First-principles data

[DFT-PBEsol] tetragonal Ba2ZrTiO6 [P4/mmm]: lowest optical phonon at the zone centre (negative if imaginary) = -270.0 cm⁻¹
[DFT-PBE] delafossite cuprous chromite: density = 5.472 g/cm³, mean distance to the nearest neighbour = 1.894 Å, lattice constant a = 3.009 Å, lattice constant c = 17.13 Å, mean distance from the Cu site to its 2 nearest neighbours = 1.858 Å; vs measured: a = 2.977, c = 17.111 Å (delafossite)
[revPBE] SiGe [P63/mmc]: density of states within about 0.2 eV of the Fermi level = 0.364 states/eV per atom, mean Fermi velocity = 11.05 10⁵ m/s
[DFT-PBEsol] monoclinic Mg3ZnS4 [C2/m], ε_biax = -2.4% in the (010) plane: hole mass (harmonic mean over directions) = 0.629 m_e, energy relative to the unstrained cell = 11.25 meV/atom, mean in-plane stress, positive in tension = -4.460 GPa
[DFT (LDA)] trigonal Ag2ClI [P3m1]: electron effective mass = 0.18 electron masses
[DFT-r2SCAN] tetragonal dicobalt boride [I4/mcm]: density of states within about 0.2 eV of the Fermi level = 0.568 states/eV per atom, spin polarisation near the Fermi level = -65.07 %, largest spin moment on one atom = 1.451 μB; vs measured: ordered moment = 0.8 μB (tetragonal CuAl2-type, for Co)
[SCAN] cubic Mo6RuNi [Pm-3]: density of states within about 0.2 eV of the Fermi level = 1.134 states/eV per atom
[EAM (force field)] orthorhombic CoFe [Amm2], ε_biax = +1.2% in the (100) plane: energy relative to the unstrained cell = 3.450 meV/atom, mean in-plane stress, positive in tension = 3.940 GPa
[PBE+D3(BJ)] orthorhombic Mg2Zn3O5 [Imm2], +2% [100] uniaxial strain, lateral dimensions fixed: calculated band gap = 1.60 eV; vs measured: Zn0.6Mg0.4O (alloy, wurtzite, P63mc): optical gap = 4.35 eV (film, 298 K, approximate, excitonic absorption edge, barrier layers, optical transmittance)
[DFT-r2SCAN] trigonal Ta2WMoSe8 [P3m1]: density of states within about 0.4 eV of the Fermi level = 0.332 states/eV per atom
[DFT-r2SCAN] orthorhombic YNbCoAu [Amm2], 3 GPa: lattice constant a = 4.029 Å, lattice constant b = 3.333 Å, lattice constant c = 10.91 Å, density = 9.922 g/cm³, mean distance to the nearest neighbour = 2.641 Å, shortest distance from Co to its first shell of neighbours = 2.599 Å
[DFT (LDA)] CsCl-type cesium hydride [Pm-3m] (remark: doubtful): hole mass (harmonic mean over directions) = 0.350 m_e
[DFT (LDA)] orthorhombic Pb8S2Se3Te3 [Pmm2], +1% uniaxial strain parallel to [001] (remark: doubtful: the k-points may have missed a band edge, or a crossing of bands): calculated band gap = 0.48 eV
[r2SCAN+rVV10] rhombohedral Zr2HfNb2N5 [R3m] (remark: doubtful): density of states within about 0.2 eV of the Fermi level = 0.300 states/eV per atom
[SevenNet-l3i5 (machine-learned potential)] tetragonal Si3GeSn2 [I-4m2], 2 GPa: lowest optical phonon at the zone centre (negative if imaginary) = 74.09 cm⁻¹
[DFT-PBEsol] monoclinic Ru5GeSi2 [P2/m], ε_biax = -2% in the (100) plane (remark: doubtful: the average over energy may be far from the value at the Fermi level itself, and can even change the other way): density of states within about 0.4 eV of the Fermi level = 0.739 states/eV per atom
[GFN1-xTB (tight binding)] hexagonal diamond silicon, +0.8% uniaxial strain parallel to [0001]: lowest optical phonon at the zone centre (negative if imaginary) = 92.95 cm⁻¹
[HSE06@PBE] perovskite potassium trifluorozincate, -2.25% [001] uniaxial strain, lateral dimensions fixed: calculated band gap = 6.34 eV
[DFT-PBEsol] cubic thorium hexaboride [Pm-3m], ε_biax = -1.6% in the (001) plane: calculated band gap = 0.00 eV; vs measured: unstrained ThB6 (CaB6 type, Pm-3m): band gap = 0 eV (a metal, no gap)
[DFT-r2SCAN] ZnSnN2 [Pmc21]: volume = 13.5 Å³ per atom
[DFT-PBEsol] tetragonal yttrium tantalate [P-4m2], 12 GPa: volume = 10.7 Å³ per atom; vs measured: YTaO4 (P2/c) at ambient pressure: volume = 12.25 Å³/atom (diffraction)
[r2SCAN+D3(BJ)] triclinic Bi3As5O12 [P1] (remark: doubtful: it includes the strain energy of another functional's geometry): formation energy = -1.31 eV per atom
[HSE06@PBE] InGaSe2, freestanding sheet: calculated band gap = 2.47 eV
[SCAN] ZrTiGe2O8 [Immm]: calculated smallest direct gap = 1.785 eV
[rSCAN] cubic tungsten(VI) oxide [Pm-3m], ε_biax = +0.75% in the (001) plane: calculated band gap = 0.57 eV; vs measured: unstrained WO3 (P21/c): band gap = 2.6 eV
[PET-OMat-S (machine-learned potential)] orthorhombic Ag3Cu3Sn2 [Pmm2]: formation energy = 0.05 eV per atom
[MS2] SnSi3C2Ge2 [Amm2]: calculated band gap = 0.00 eV
[CHGNet 0.3.0+D3(BJ) (machine-learned potential)] trigonal Al3NPAs [P3m1], ε_biax = -1.6% in the (0001) plane (remark: doubtful: it relaxed to a cell whose proportions differ from the given one's by over 8%): volume = 16.6 Å³ per atom
[rigid-ion Morse (force field)] trigonal BaSc2Si2O8 [P-3] (remark: doubtful: it relaxed to a cell whose proportions differ from the given one's by over 8%): shear modulus (Hill average) = 23.57 GPa, Young's modulus (Hill average) = 62.67 GPa, elastic constant C11 = 108.7 GPa, elastic constant C12 = 57.22 GPa, elastic constant C13 = 38.73 GPa, elastic constant C33 = 78.38 GPa
[DFT-PBEsol] tetragonal SrAu2As2 [P4/nmm]: lattice constant a = 4.528 Å, lattice constant c = 10.55 Å, density = 9.693 g/cm³, mean distance to the nearest neighbour = 2.749 Å
[DFT (LDA)] tetragonal SnSi5 [I-4m2]: elastic constant C33 = 142.2 GPa, elastic constant C44 = 66.83 GPa, Poisson's ratio (Hill average) = 0.230, Vickers hardness (empirical estimate) = 8.489 GPa, longitudinal speed of sound in a polycrystal = 6.928 km/s, transverse speed of sound in a polycrystal = 4.105 km/s
[DFT-PBE] hexagonal ZrNbN2 [P-6m2], +1.2% uniaxial strain parallel to [11-20]: volume = 11.4 Å³ per atom